DFT (PBEsol) gives Ga3Co4Ge (space group P4/mmm, No. 123) ([110] axis strained uniaxially by +1%) (remark: without LO-TO splitting) a highest zone-center phonon frequency of 246 cm-1. PET-OMAD-S (machine-learned potential) gives PdAuZn (space group I4mm) (remark: without LO-TO splitting) a highest zone-center phonon frequency of 201 cm-1. PET-OMAD-S+D3(BJ) (machine-learned potential) gives CO2 (carbon dioxide) (space group Pnma, No. 62) (pressure: 3 GPa) (remark: without LO-TO splitting) a highest zone-center phonon frequency of 2401 cm-1. When CO2 (alpha-CO2 (cubic), Pa-3) is measured, the highest zone-centre phonon is 2344 cm⁻¹ (film, 65 K, infrared transmission spectroscopy). LDA+U predicts that Ga2CuAgO4 (space group P-6m2, No. 187) (biaxially strained by -3.6% in the (0001) plane) (remark: without LO-TO splitting) has a highest zone-center phonon frequency of 769 cm-1. hybrid DFT (HSE06) predicts that L12 Rh3Ti ([111] axis strained uniaxially by +3%) (remark: without LO-TO splitting) has a highest zone-center phonon frequency of 247 cm-1. DFT (r2SCAN) predicts that BaB2HfO6 (space group R-3) (+2% uniaxial strain along [11-20]) (remark: without LO-TO splitting) has a highest zone-center phonon frequency of 1259 cm-1. AM05 gives CuAg (space group P4/mmm, No. 123) (remark: without LO-TO splitting) a highest zone-center phonon frequency of 210 cm-1. DFT (r2SCAN) predicts that Sr3V2O8 (space group R-3m) (-1.5% biaxial strain in the (10-10) plane) (remark: without LO-TO splitting) has a highest zone-center phonon frequency of 917 cm-1. DFT (r2SCAN) predicts that Pb3Ge5 (space group Amm2, No. 38) (biaxially strained by +1.5% in the (010) plane) (remark: without LO-TO splitting) has a highest zone-center phonon frequency of 231 cm-1. DFT (PBEsol) predicts that Zn2La2PSbO2 (space group P4mm, No. 99) ([100] axis strained uniaxially by -1.5%) (remark: without LO-TO splitting) has a highest zone-center phonon frequency of 427 cm-1. DFT (PBEsol) gives SnSi4 (space group I-4m2) (on the lattice of GeSi4) (remark: without LO-TO splitting) a highest zone-center phonon frequency of 526 cm-1. DFT (PBEsol) gives TiTa3Zr4Ge4 (space group I-42m, No. 121) (remark: without LO-TO splitting) a highest zone-center phonon frequency of 307 cm-1. DFT (LDA) gives hydrogen chloride phase III (pressure: 1 GPa) (remark: without LO-TO splitting) a highest zone-center phonon frequency of 1760 cm-1. Experimentally, HCl (Cmc21) at ambient pressure has a highest zone-centre phonon of 2748 cm⁻¹ (77 K, vibrational spectroscopy). MACE-MPA-0+D3(BJ) (machine-learned potential) predicts that Cd2Mg5S7 (space group R3m) (remark: without LO-TO splitting) has a highest zone-center phonon frequency of 394 cm-1. DFT (r2SCAN) predicts that ordered Mg0.6Zn0.4Se (space group I-4m2, No. 119) (+3% strain along [110], no Poisson relaxation) (remark: without LO-TO splitting) has a highest zone-center phonon frequency of 332 cm-1. MEAM (force field) predicts that Mn (manganese) (space group R-3m, No. 166) (remark: without LO-TO splitting) has a highest zone-center phonon frequency of 212 cm-1. DFT (r2SCAN) gives HfMgN2 (space group R-3m, No. 166) (remark: without LO-TO splitting) a highest zone-center phonon frequency of 668 cm-1. DFT (PBEsol) predicts that TaC (tantalum carbide) (space group Cmcm, No. 63) (remark: without LO-TO splitting) has a highest zone-center phonon frequency of 617 cm-1. DFT (PBEsol) predicts that ordered Ba0.5Sr0.5Bi5 (space group C2/m, No. 12) (shear strain of +4.5% between the [010] and [100] directions) (remark: without LO-TO splitting) has a highest zone-center phonon frequency of 120 cm-1. DFT (PBEsol) predicts that Mo2V5 (space group I4/mmm, No. 139) (pressure: 2.5 GPa) (remark: without LO-TO splitting) has a highest zone-center phonon frequency of 301 cm-1. DFT (PBEsol) predicts that PtMoZrHf (space group P4mm, No. 99) (remark: without LO-TO splitting) has a highest zone-center phonon frequency of 223 cm-1. MACE-MPA-0 (machine-learned potential) predicts that CoPt7 (space group I4/mmm) (remark: without LO-TO splitting) has a highest zone-center phonon frequency of 185 cm-1. hybrid DFT (HSE06) predicts that AlB2 (aluminum diboride) (space group P6/mmm, No. 191) ([11-20] axis strained uniaxially by +1.2%) (remark: without LO-TO splitting) has a highest zone-center phonon frequency of 1010 cm-1. In the lab, unstrained AlB2 (hexagonal AlB2-type, P6/mmm) shows a highest zone-centre phonon of 980 cm⁻¹ (Raman scattering). PET-OMat-S (machine-learned potential) predicts that GaPdRuHf (space group I-4m2, No. 119) (remark: without LO-TO splitting) has a highest zone-center phonon frequency of 186 cm-1. PET-MAD-S 1.6 (machine-learned potential) predicts that AuCuBr6 (space group R-3) (remark: without LO-TO splitting) has a highest zone-center phonon frequency of 190 cm-1. DFT (PBEsol) gives Ni2LaBaP2 (space group P-3m1, No. 164) (remark: without LO-TO splitting) a highest zone-center phonon frequency of 318 cm-1. DFT (PBEsol) predicts that ordered LiInSe1.5Te0.5 (space group C2, No. 5) (at the lattice parameters of Li2Ga2Se3Te) (remark: without LO-TO splitting) has a highest zone-center phonon frequency of 430 cm-1. vdW-DF-C09 gives C (carbon) (space group R-3m, No. 166) ([0001] axis strained uniaxially by +1.2%) (remark: doubtful: the k-mesh, or the interpolation on it, may be too coarse; without LO-TO splitting) a highest zone-center phonon frequency of 1609 cm-1. As measured, unstrained C (diamond, Fd-3m) has a highest zone-centre phonon of 1332 cm⁻¹ (single crystal, Raman). PET-OMat-S (machine-learned potential) gives Cu3AgY2 (space group P4mm, No. 99) (remark: without LO-TO splitting) a highest zone-center phonon frequency of 193 cm-1. DFT (PBEsol) predicts that ordered Y2Se2.5S0.5 (space group P-1, No. 2) (remark: without LO-TO splitting) has a highest zone-center phonon frequency of 261 cm-1. DFT (PBEsol) gives Al5MoSc2 (space group I4mm, No. 107) (remark: without LO-TO splitting) a highest zone-center phonon frequency of 396 cm-1. DFT (r2SCAN) gives ScZnRbBr6 (space group P312, No. 149) (remark: without LO-TO splitting) a highest zone-center phonon frequency of 262 cm-1.